formula  symmetry  system  functional  remark  result  measured
Pb2ZnTe3  I-4m2  -  PET-MAD-S 1.6 (machine-learned potential)  -  E_f -0.32 eV atom⁻¹  -
B3N2P  No. 156  -  PET-OMat-S (machine-learned potential)  -  bulk elastic modulus 246 GPa  -
SeTl2  No. 194  at 0.5 GPa  GLLB-SC  doubtful  directional harmonic mean hole mass ⟨1/mh*⟩⁻¹ 0.647 m₀  -
L12 Al3Lu  -  -  PBE+D4  -  ⟨vF⟩ 7.074 10⁵ m/s  -
ordered InGa0.5Al0.5O3  No. 8  -  HSEsol  -  calculated minimum vertical band gap 3.495 eV  -
CoHf2V  No. 123  -  WC  -  near-Fermi-level density of states (DOS, window half-width ≈ 0.2 eV) 1.122 states/eV per atom; ⟨vF⟩ 2.962 10⁵ m/s  -
Mn2Ti2VZn3  No. 38  under biaxial strain of +3% in the (001) plane  PBEsol  doubtful  length of lattice vector a 3.054 Å; cell length b 6.017 Å; lattice parameter c 12.01 Å; mass density 6.811 g/cm³; average nearest-neighbor distance ⟨dNN⟩ 2.551 Å; shortest Ti–X distance (X in the first shell) 2.657 Å  -
MnMoN2  No. 187  lattice fixed to that of WMoN2  PW91  -  net spin moment 0.98 μB per atom  -
MgZnSn2O6  R3  +1% biaxial strain in the (11-20) plane  HSE06@PBE  -  calculated minimum vertical band gap 3.538 eV  -
InN  -  at 1.5 GPa  PBEsol  without LO-TO splitting  highest phonon wavenumber at q = 0 (without LO–TO splitting) 570 cm^-1  InN (F-43m): highest zone-centre phonon = 457 cm⁻¹ (film, Raman scattering)
nantokite (ClCu)  -  initial structure: zinc blende  PBE+D3(BJ)+U  -  energy relative to wurtzite -1.20 meV per atom  -
ordered Mo0.2W0.8Ge0.6Si1.4  No. 8  -  PBEsol  -  near-Fermi-level density of states (DOS, window half-width ≈ 0.4 eV) 0.164 states/eV per atom  -